We ran HSE06 on trigonal Si$_5$Sn in No. 156 and found that its calculated E$_g$ (direct) is 1.012 eV, its hole effective mass (harmonic mean over directions) is 0.197 mₑ, its G$_{Hill}$ is 57.52 GPa, its aggregate Young's modulus Y (VRH) is 140.5 GPa, its C$_{11}$ is 166.1 GPa and its C$_{12}$ is 45.04 GPa.
When RbKLi2Te2 in P4mm is calculated with r2SCAN (remark: doubtful), the hole effective mass (harmonic mean over directions) is 0.864 mₑ.
We ran SevenNet-l3i5 (machine-learned potential) on Cu2CdSiS2Se2 in Fmm2 and found that its G$_{Hill}$ is 21.70 GPa, its aggregate Young's modulus Y (VRH) is 58.50 GPa, its ν$_H$ is 0.348, its isotropic aggregate V$_P$ is 4.413 km s⁻¹, its speed of sound (shear waves, polycrystal) is 2.132 km s⁻¹ and its θ$_D$ from the mean sound velocity is 257.4 K.
When monoclinic Sc$_4$HfZrN$_4$ in No. 12 is calculated with LDA (remark: doubtful: it includes the strain energy of another functional's geometry), the E$_{form}$ is -1.84 eV atom⁻¹.
When triclinic YLu$_5$WO$_{12}$ in No. 1 is calculated with PBEsol, the compression modulus is 159 GPa.
When orthorhombic Ta$_2$IrCo$_5$ in No. 38 is calculated with rMS-RPBEl, the cell volume per atom is 12.3 Å^3/atom.
When rhombohedral ScHfP$_2$ in No. 166 is calculated with PBEsol, the directionally averaged resistivity–mean free path product is 12.50 10⁻¹⁶ Ω m², the product of resistivity and electron mean free path in the ab plane is 12.08 10⁻¹⁶ Ω m², the product of resistivity and electron mean free path along the c direction is 13.44 10⁻¹⁶ Ω m², the ν$_H$ is 0.239, the isotropic aggregate V$_P$ is 5.904 km s⁻¹ and the speed of sound (shear waves, polycrystal) is 3.458 km s⁻¹.
We ran HSE06 on NaIrF6 in R-3m and found that its E$_{form}$ is -1.92 eV atom⁻¹.
We ran SevenNet-0 (machine-learned potential) on rhombohedral CuInSi$_2$O$_6$ in No. 155 and found that its cell volume per atom is 9.1 Å^3/atom.
We ran PBEsol on tetragonal LaTi$_2$PdIr in No. 107 and found that its cell volume per atom is 19.8 Å^3/atom.
When tetragonal In$_4$AlPBi$_4$ in No. 119 is calculated with r2SCAN, the ρ is 6.532 g cm⁻³, the average nearest-neighbor distance is 2.782 Å, the unit-cell edge length a is 4.595 Å, the unit cell dimension c is 32.58 Å and the average nearest-neighbor distance at the 4-coordinate Bi site is 2.860 Å.
When tetragonal Zr$_2$TiAu in No. 123 is calculated with PBEsol, the directionally averaged resistivity–mean free path product is 14.24 10⁻¹⁶ Ω m², the product of resistivity and electron mean free path in the ab plane is 11.52 10⁻¹⁶ Ω m², the product of resistivity and electron mean free path along the c direction is 26.98 10⁻¹⁶ Ω m², the ν$_H$ is 0.351, the isotropic aggregate V$_P$ is 4.439 km s⁻¹ and the speed of sound (shear waves, polycrystal) is 2.127 km s⁻¹.
When Zr2SSeTe2 in Pm is calculated with r2SCAN+rVV10, the E$_{form}$ is -1.39 eV atom⁻¹.
When SnGeSi in P3m1 (+2% biaxial strain in the (0001) plane, other dimensions held) is calculated with PBEsol, the lowest zone-center optical phonon frequency (negative if imaginary) is 44.58 cm^-1.
We ran DSH on half-Heusler TiIrSb in No. 216 and found that its calculated band-gap energy is 1.63 eV. Experiment gives it an optical gap of 2.4 eV (diffuse reflectance).
We ran HSE06 on tetragonal SrAgAuGe$_2$ in No. 119 and found that its near-Fermi-level density of states (DOS, window half-width ≈ 0.2 eV) is 0.279 states/eV per atom.
When trigonal MgZn$_3$S$_4$ in No. 156 is calculated with HSE06, the lowest zone-center optical phonon frequency (negative if imaginary) is 53.79 cm^-1.
We ran PBEsol on orthorhombic LuO$_3$ in No. 63 (-1% isotropic strain within the (001) plane) and found that its lowest zone-center optical phonon frequency (negative if imaginary) is -241.6 cm^-1.
When tetragonal Cu$_3$SbSe$_4$ in No. 121 is calculated with PBEsol, the near-Fermi-level density of states (DOS, window half-width ≈ 0.4 eV) is 0.390 states/eV per atom.
We ran LDA on monoclinic GaAlSe$_3$ in No. 9 and found that its calculated band-gap energy is 1.15 eV.
When trigonal Cd$_5$MgSe$_4$Te$_2$ in No. 156 is calculated with HSE06, the calculated band-gap energy is 1.06 eV.
We ran r2SCAN on rhombohedral Pb$_3$Sn$_2$S$_3$Se$_2$ in No. 160 (P = 1 GPa) (remark: without LO-TO splitting) and found that its ω$_{max}$(Γ) is 233 cm^-1.
When orthorhombic HfZr$_2$In$_9$ in No. 69 is calculated with SG4, the near-Fermi-level density of states (DOS, window half-width ≈ 0.4 eV) is 0.376 states/eV per atom and the energy relative to the composition-weighted average of ZrIn$_3$ and HfIn$_3$ in their I4/mmm forms is -0.342 meV atom⁻¹.
When Pd4InGaAl4 in C2/m, #12 (-3% uniaxial strain along [001], other dimensions held) is calculated with PBEsol (remark: without LO-TO splitting), the ω$_{max}$(Γ) is 347 cm^-1.
When trigonal Sc$_2$B in No. 164 (keeping the Sc$_2$C lattice) is calculated with HSE06+D3(BJ), the lowest zone-center optical phonon frequency (negative if imaginary) is 176.2 cm^-1.
We ran r2SCAN on trigonal Zn$_3$Pb$_3$Se$_5$Te in No. 156 and found that its cell volume per atom is 30.6 Å^3/atom.
We ran PBEsol on V4ReMo3 in Fmmm (remark: without LO-TO splitting) and found that its ω$_{max}$(Γ) is 315 cm^-1.
When Ta4Rh3Au in I4/mmm is calculated with rev-vdW-DF2, the calculated band-gap energy is 0.00 eV.
We ran PBEsol on cubic CrTiCoSi in No. 216 (keeping the CrMnCoSi lattice) and found that its magnetic moment per atom is 0.25 μB/atom.
We ran PBEsol on trigonal NaScMnCl$_6$ in No. 149 and found that its magnetic moment per atom is 0.56 μB/atom.
When rhombohedral In$_3$Al$_2$N$_2$As$_3$ in No. 160 is calculated with PBEsol (remark: without LO-TO splitting), the ω$_{max}$(Γ) is 679 cm^-1.
When Ti3Te2 in I4/mmm is calculated with rVV10, the cell volume per atom is 22.5 Å^3/atom.